Formula & Symmetry & System & Theory & Remark & Total magnetic moment per atom [μB/atom] & experiment \\
\hline
Fe$_{2}$CoCu & Pmmm & (110) surface plane, 8.0-Å-thick slab & DFT-LDA & doubtful & 1.58 & - \\
MnGe & P2$_{1}$3 & - & DFT-LDA & - & 0.49 & saturation moment per atom 1 μB (cubic B20 (FeSi type), ceramic, high-field magnetisation) \\
L21 MnFe$_{2}$Si & - & (110) surface plane, 5.8-Å-thick slab & DFT (PBEsol) & - & 0.50 & - \\
MgMnGe & - & film, in (001) orientation,, ~13 Å thick, outermost Mg replaced by Cd & DFT (r2SCAN) & - & 0.87 & - \\
L12 Pd$_{3}$Fe & Pm$\bar{3}$m & (111) surface plane, 11.2-Å-thick slab & DFT-LDA & doubtful & 1.04 & - \\
B2 FeRh & Pm-3m & (110) surface, 8.5 Å film & DFT (PBE) & - & 2.10 & - \\
Ru$_{4}$Co$_{2}$CuNiAl$_{4}$ & C2/m & - & LAK & - & 0.36 & - \\
Co$_{3}$Ge$_{2}$ & P$\bar{6}$m2 & - & DFT (PBE) & - & 0.39 & - \\